BSe, C atom occupying a B lattice site in a sheet, site fraction 1/32 by HSE06 (remark: doubtful: it includes the strain energy of another functional's geometry) => ΔE_sub 3.74 eV
PtZn7 [#225], Ni atom occupying a Pt lattice site, site fraction 1/4 by optB88-vdW => average DOS within approximately ±0.4 eV of the Fermi level 0.264 states/eV per atom
Ag9Cu(101) surface [#83], 10.1 Å thick film by r²SCAN+SOC (remark: doubtful: the cell, or its vacuum, may be too small for this result) => workfunction 4.04 eV
Sc3CoCu2 [#123] by PBEsol => cell volume per atom 15.9 Å³ per atom
AgCu9(110) surface [#123], 3.7 Å thick film by PBEsol => workfunction 4.74 eV
Mo3SnS7Te [#156] by HISS => average DOS within approximately ±0.4 eV of the Fermi level 0.052 states/eV per atom
InGaAsSb [P2221], Bi substituting for Sb, 1 in 8 by SOGGA11 (remark: doubtful: it includes the strain energy of another functional's geometry) => ΔE_sub 0.31 eV
NbS2Br2, I atom occupying a Br lattice site in a sheet, site fraction 1/12 by WC => CBM depth below vacuum 3.99 eV
NiO [#166], S atom occupying an O lattice site, site fraction 1/14 by CAM-B3LYP (remark: doubtful: the step to a band edge, which was taken from another method's bands, may not hold here) => computed maximum gap around the Fermi energy 6.891 eV, computed E_LUMO − E_HOMO 6.891 eV; vs measured: undoped NiO (R-3m): band gap = 4.0 eV (powder, O K-edge x-ray emission and absorption)
TaPt [#123] by MACE-MPA-0 (machine-learned potential) => cell volume per atom 16.4 Å³ per atom
Mn3Si(001) surface [#59], 8.5 Å thick film by PBEsol (remark: doubtful) => mean nearest-neighbour distance 2.406 Å, film thickness (nucleus to nucleus) 6.689 Å, minimum atomic pair distance r_min 2.382 Å
Zr2PbO2 [#139], neutral vacant Pb site, 25-atom cell, chemical potentials of the pure elements by r²SCAN+rVV10 => E_f 1.83 eV
ZnN6 [#5] by SevenNet-0 (machine-learned potential) => compression modulus 19 GPa
KIrF6, thin (11-20)-oriented layer, about 8 Å thick, orientation given in the ordered crystal's axes, with bromine in place of the outermost fluorine by optPBE-vdW => IP 6.07 eV
V2Mo5 [#12] by PBEsol => E_f -0.11 eV/atom
TaW3SSe7 [#156], neutral Ta-on-W antisite (site 1 of 3), 36-atom host supercell by r²SCAN+SOC => average DOS within approximately ±0.4 eV of the Fermi level 0.273 states/eV per atom
YPt2GaGe(100) surface [#129], 4.1 Å thick film by HSE06 (remark: doubtful: it includes the strain energy of another functional's geometry) => surface formation energy 1.17 J m⁻²
MgCu2SiSe4 [I-42m], (100) surface, 8.5 Å film by PBEsol (remark: doubtful: the cells may differ in a second way, such as a distortion that only some of them made, so their differences needn't come from the stated change) => CBM depth below vacuum 4.52 eV
Mg3N2 [R-3c], (11-20) surface, 10.8 Å film by r²SCAN+D3(BJ) => surface formation energy 1.98 J m⁻²
TaSe2, sheet by BEEF-vdW => computed E_LUMO − E_HOMO 0.000 eV
BaPbF6(11-20) surface [#148], 11.1 Å thick film by r²SCAN => surface formation energy 0.26 J m⁻²
YLu3Sc4In4O2 [Amm2] by r²SCAN => mean Lu NN distance 2.572 Å
GaAl2P2Sb [#119], Zn atom occupying an Al lattice site, site fraction 1/10 by r²SCAN => computed E_LUMO − E_HOMO 0.000 eV
stannite Cu2ZnGeSe4 [#121], P atom occupying a Se lattice site, site fraction 1/16 by r²SCAN => unit-cell edge length a 5.545 Å, c-axis lattice parameter 11.22 Å, doped-site bond distance d_avg, averaged over the 4 nearest neighbours 2.265 Å, volumetric strain based on volume per atom -0.954 %